Calculated properties

Formula & Space group & System & Method & Remark & Result & measured \\
\hline
MgZn2-type ThMn2 & - & +3% shear strain between [0001] and [1-100] & LDA & - & mean density of states in a window of roughly ±0.4 eV centred on E_F 1.622 states/eV per atom; electron spin polarization in an energy window around E_F -14.45 %; largest single-site spin moment (m_max) 2.364 μ_B & - \\
ordered Cd0.5Zn0.5S & P3m1 & -2.4% biaxial strain in the (0001) plane & GGA-PBE & - & ΔE vs. the undeformed cell 9.551 meV per atom; mean in-plane stress (negative in compression) -2.719 GPa & - \\
Al6PAs5 & P3m1 & - & PET-OMAD-S (machine-learned potential) & - & isotropic shear modulus μ (Hill approximation) 37.13 GPa; E_Hill 94.62 GPa; C11 126.9 GPa; C12 45.42 GPa; C13 36.95 GPa; C33 135.8 GPa & - \\
SiZrO4 & I-4m2 & - & GGA-PBE & - & ε(0) 35.9 & SiZrO4 (phase not stated): static permittivity 12.6 \\
FeNi2B3 & C2/m & +0.75% shear strain between [100] and [010] & GGA-PBE & - & mean NN distance 1.957 angstrom; minimum distance from Fe to its nearest neighbors 2.114 angstrom; longest Fe bond length in the first coordination shell 2.151 angstrom & - \\
ordered W0.25Mo0.75S2 & - & ultrathin sheet, +1.5% uniaxial strain along a shortest lattice vector & GGA-PBE & - & electron effective mass 0.40 m0 & - \\
CsCl-type LiAu & Pm-3m & +4.5% shear strain between [001] and [110] & PBE+D3(BJ) & doubtful & mean carrier speed at the Fermi energy 8.575 10⁵ m/s & - \\
Nb4CP3 & Pmmm & at 5 GPa & PW91 & - & mean density of states in a window of roughly ±0.2 eV centred on E_F 0.556 states/eV per atom & - \\
MnAu & Pm-3m & on the lattice of MnPd & LDA & - & mean NN distance 2.600 angstrom; Au-site bond length averaged over the 8 nearest neighbours 2.600 angstrom & - \\
SnO2 (stannic oxide) & Pbca & - & PET-OMAD-S+D3(BJ) (machine-learned potential) & - & volume per atom 12.6 Å³ per atom & SnO2 (P42/mnm): volume 11.92 Å³/atom (diffraction) \\
IrPdSi2 & Pmn21 & -3% biaxial strain in the (001) plane & r²SCAN & - & longest Ir bond length in the first coordination shell 3.008 angstrom; out-of-plane strain ε_⊥ for the (001) orientation 2.676 % & - \\
ZrMoN2 & P-3m1 & at 7.5 GPa & SevenNet-l3i5 (machine-learned potential) & - & volume per atom 11.2 Å³ per atom & - \\
LiBiZr2O6 & R3 & - & MACE-MPA-0 (machine-learned potential) & - & bulk modulus K 82 GPa & - \\
ordered GaP0.25As0.5Sb0.25 & I-42m & on the lattice of In4PAs2Sb & GGA-PBEsol & - & calculated band gap 0.00 eV & - \\
SiC (carborundum) & P63/mmc & - & PBEsol0 & - & calculated band gap 2.16 eV & SiC (phase not stated): band gap 3.0 eV (indirect, at low temperature) \\
GeSc2STe3 & - & ultrathin sheet & LDA & - & mean NN distance 2.699 angstrom; distance between the outermost atomic planes 10.49 angstrom; unit-cell parameter a 3.903 angstrom; Sc-site bond length averaged over the 6 nearest neighbours 2.791 angstrom & - \\
Ca3WO6 (tricalcium tungstate) & R-3 & at 8 GPa & GGA-PBEsol & - & calculated band gap 3.46 eV & Ca3WO6 (P21/c) at ambient pressure: band gap 3.6 eV (powder, diffuse reflectance) \\
Zr3GeO8 & I-42m & - & GGA-PBE & - & directional harmonic mean hole mass ⟨1/m_h*⟩⁻¹ 2.012 m0 & - \\
siderite (ferrous carbonate) & - & +1.6% biaxial strain in the (0001) plane & LDA & - & calculated band gap 0.00 eV & - \\
CoFe2Ni & P4/mmm & - & LDA (VWN) & - & mean density of states in a window of roughly ±0.2 eV centred on E_F 1.106 states/eV per atom; electron spin polarization in an energy window around E_F -49.80 %; largest single-site spin moment (m_max) 2.551 μ_B & - \\
As5SbSe4Te5 & Cm & - & revPBE & doubtful: the gap is so narrow that the bands may be crossed or inverted & calculated lowest direct bandgap 0.073 eV & - \\
AuSiAs & F-43m & - & MACE-MPA-0 (machine-learned potential) & - & C11 97.00 GPa; C12 84.76 GPa; C44 -12.18 GPa & - \\
TiWAl2 & Cmmm & - & GGA-PBEsol & - & density 7.773 g/cc; mean NN distance 2.732 angstrom; unit-cell parameter a 5.464 angstrom; length of lattice vector b 8.177 angstrom; c-axis length 2.732 angstrom; W-site bond length averaged over the 12 nearest neighbours 2.786 angstrom & - \\
HfNbC2 & P4/mmm & -0.8% biaxial strain in the (100) plane & GGA-PBE & - & mean density of states in a window of roughly ±0.2 eV centred on E_F 0.300 states/eV per atom; mean carrier speed at the Fermi energy 7.065 10⁵ m/s; ΔE vs. the undeformed cell 2.978 meV per atom; mean in-plane stress (negative in compression) -4.867 GPa & - \\